When InScYN3 in P3m1 is calculated with DFT (r2SCAN) (remark: doubtful: it includes the strain energy of another functional's geometry), the formation enthalpy is -1.32 eV per atom.
We ran RPBE on P_N (next to 3 Ti and 3 V) in TiZrVN3 in P3m1 (1-in-12 replacement) and found that its near-Fermi-level density of states (DOS, window half-width ≈ 0.4 eV) is 0.467 states/eV per atom.
We ran DFT-PBEsol on Ga4AlBi5 in Cm and found that its near-Fermi-level density of states (DOS, window half-width ≈ 0.4 eV) is 0.100 states/eV per atom.
We ran MACE-MPA-0 (machine-learned potential) on Cd_In (3-fold site) in In2NAs in R3m (1-in-14 replacement) and found that its substitution energy is 0.31 eV.
When a two-dimensional structure of ScSbSe2Te in R3m (1 layer thick) is calculated with HSEsol, the computed band gap is 1.63 eV.
We ran DFT-PBE on AlGa5Sb6 in P1 and found that its cell length a is 4.402 angstrom, its lattice parameter b is 7.633 angstrom and its c lattice constant is 11.62 angstrom.
When the (010) surface of MoW2Ta2 in Fmm2 (4.6 Å thick film) is calculated with DFT-PBEsol, the surface energy γ is 3.07 J/m².
When Pt3MgN3F3 in Pm is calculated with DFT-PBE, the computed band gap is 0.00 eV.
We ran DFT-PBEsol on Se substituting for O in HfSiO in P4/nmm (1 in 8) and found that its near-Fermi-level density of states (DOS, window half-width ≈ 0.4 eV) is 0.238 states/eV per atom.
We ran MACE-MPA-0 (machine-learned potential) on AlTiSc6N8 in Fm-3m and found that its formation enthalpy is -1.80 eV per atom.
When a two-dimensional structure of tin(II) sulfate in Pnma (1 layer thick) is calculated with r2SCAN+rVV10, the electron affinity is 3.68 eV.
We ran PBE+D3(BJ) on Ag_Au in face-centered cubic gold (1-in-27 replacement) (remark: doubtful: it includes the strain energy of another functional's geometry) and found that its substitution energy is -0.18 eV.
We ran hybrid DFT (HSE06) on Va_O⁰ (next to 1 Mg and 3 Zn) in ordered Mg0.25Zn0.75O in Amm2 (32-atom simulation cell) and found that its computed maximum gap around the Fermi energy is 2.577 eV and its computed occupied-unoccupied gap is 2.577 eV. Measurements on Mg0.25Zn0.75O (alloy, wurtzite, P63mc) find a band gap of 3.8 eV (film, 300 K, optical absorption).
When B3 aluminium arsenide is calculated with MACE-MPA-0 (machine-learned potential), the formation enthalpy is -0.49 eV per atom. Measurements on AlAs (F-43m) find a formation enthalpy of -116.3 kJ/mol (cubic, 298 K).
We ran rev-vdW-DF2 on a sheet of SnTe in R-3m (3 layers) and found that its electron affinity is 4.35 eV. Experiment gives SnTe (cubic, Fm-3m) an electron affinity of 4.5 eV (298 K).
We ran DFT-PBEsol on Bi_Mg in diopside (calcium magnesium disilicate) in C2/c (1-in-4 replacement) and found that its cell length a is 9.838 angstrom, its lattice parameter b is 9.277 angstrom, its c lattice constant is 5.364 angstrom, its mean dopant–neighbour distance over the 6 closest atoms is 2.401 angstrom and its per-atom volume change ΔV/V0 is 6.679 %.